First-principles data

DFT (r2SCAN) predicts that Ta3TiCo12 in Immm (remark: doubtful) has a total magnetic moment per atom of 0.81 μB/atom.

DFT (r2SCAN) predicts that La$_3$Rh$_2$AgIn$_3$ in P-62m has a V/N of 24.0 Å³/atom.

When BaS2 (C2/c) is measured, the volume is 29.04 Å³/atom (diffraction). PET-OMAD-S (machine-learned potential) predicts that BaS2 in C2/c has a V/N of 28.4 Å³/atom.

r2SCAN+rVV10 predicts that CrB-type YGe (remark: doubtful: it includes the strain energy of another functional's geometry) has an enthalpy of formation of -1.02 eV atom⁻¹.

r2SCAN+D3(BJ)-ATM gives a neutral O vacancy (V$_\text{O}$) in SrLa$_2$AlO in P4/mmm (relative to the pure elements, supercell of 30 atoms) an E$_f$ of 7.47 eV.

DFT (r2SCAN) gives a neutral Ga-on-Sc antisite defect (Ga$_\text{Sc}$) in ScV$_2$Ga$_4$ in I4/mmm (supercell of 28 atoms) a density of states within about 0.4 eV of the Fermi energy of 0.529 states/eV per atom.

DFT (r2SCAN) gives a neutral native Si interstitial (Si$_\text{i}$) in CuRhSiS$_4$ in Imma (supercell of 56 atoms) a maximum change in position of a host atom of 1.657 Å.

DFT (r2SCAN) predicts that K4Pd2Te3Se in Cm has a polycrystalline shear modulus in the Voigt-Reuss-Hill approximation of 6.09 GPa, an isotropic Young's modulus in the Voigt–Reuss–Hill (VRH) scheme of 16.91 GPa, a ΔE$_{mix}$ vs. Cmc21 K$_2$PdSe$_2$ and Cmc21 K$_2$PdTe$_2$ of 10.45 meV/atom, a Hill-averaged Poisson ratio of 0.388, a polycrystalline longitudinal sound velocity of 2.793 km/s and a transverse acoustic velocity v$_T$ in polycrystalline form of 1.195 km/s.